Experiment gives unstrained SiC (4H, P63mc) a band gap of 3.26 eV (300 K).
Task: estimate the LDA (VWN) result for 4H-SiC in P63mc (+3.6% biaxial strain in the (0001) plane, other dimensions held).
Answer: calculated electronic band gap 1.92 eV

Q: What does r²SCAN give for gamma-titanium aluminide?
A: The cell volume per atom is 16.1 A^3/atom.

Q: What does r²SCAN give for GaIn<sub>2</sub>BaNaP<sub>4</sub> in P-42m, No. 111 (-1.5% uniaxial deformation along [001]) (remark: doubtful)?
A: The density of states within about 0.2 eV of the Fermi energy is 0.026 states/eV per atom.

Task: estimate the PBE+U result for Ti<sub>2</sub>PbBaO<sub>6</sub> in Pmm2, No. 25 (remark: doubtful).
Answer: CBM effective mass 0.76 m₀

Task: estimate the revPBE result for Zn2CdPb in F-43m.
Answer: average v<sub>F</sub> 9.642 10⁵ m/s

Measurements on NiFe2Si (inverse Heusler, Hg2CuTi type, F-43m) at ambient pressure find a = 5.671 Å (XRD refinement).
Task: estimate the GGA-PBEsol result for inverse Heusler NiFe<sub>2</sub>Si (10 GPa).
Answer: lattice parameter along the a axis 5.488 Å, mass density 7.977 g/cm3, mean NN distance 2.376 Å, minimum first-shell coordination distance d<sub>min</sub> of Fe 2.376 Å, d<sub>max</sub> from Fe to its first coordination shell 2.376 Å and volume strain ε<sub>V</sub> -4.087 %

Q: What does PET-MAD-S 1.6 (machine-learned potential) give for Cd<sub>2</sub>Y in P6/mmm, No. 191 (+4.5% biaxial strain parallel to (11-20), zero out-of-plane strain)?
A: The elastic strain energy is 36.16 meV per atom and the ⟨σ<sub>∥</sub>⟩ (tension positive) is 4.806 GPa.

In experiments on unstrained BeTe (zinc blende, F-43m), the smallest direct gap is 4.1 eV (300 K, optical reflection).
Task: estimate the HSE06@PBE result for wurtzite beryllium telluride in P6<sub>3</sub>mc, No. 186 ((0001) biaxial strain, ε = -3.6%).
Answer: calculated direct band gap 3.541 eV